Calculated properties

| crystal | space group | functional | V/N [Å3/atom] | measured |
|---|---|---|---|---|
| Cl₅Mn₂ | C2/m | r2SCAN+rVV10 | 22.7 | - |
| Pd(BF4)F | P4/n | r²SCAN | 12.5 | - |
| Cu₄Ga₅Gd₂P₉ | R3m | r²SCAN | 18.8 | - |
| BiS₃Si | P2₁/c | r2SCAN+rVV10 | 22.9 | - |
| F₆MgNi₂ | P4₂/mnm | r2SCAN+rVV10 | 10.9 | - |
| Cs₂H₆NaTl | Fm3̄m | r²SCAN | 17.7 | - |
| CuO₂Pd | I4₁22 | r²SCAN | 11.6 | - |
| BiLi₂Rb | Pmmn | r2SCAN+rVV10 | 30.6 | - |
| lithium metaborate | R3̄m | r²SCAN | 6.1 | LiBO2 (P21/c): volume = 9.26 Å³/atom (diffraction) |
| Li2FeGaO4 | P2/m | r2SCAN+U | 9.0 | - |
| BeNi₂Ti | Fm3̄m | r²SCAN | 11.1 | - |
| cubic cesium titanium iodide | - | rev-vdW-DF2 | 41.1 | - |
| S₁₀Ti₉ | P6̄m2 | GGA-PBE | 15.9 | - |
| KNi6N2 | Fd-3m | r2SCAN+rVV10 | 13.0 | - |
| Ba₂ClInO₃ | P4/nmm | r2SCAN+rVV10 | 19.0 | - |
| Br₆GdLi₃ | C2 | r2SCAN+rVV10 | 25.9 | - |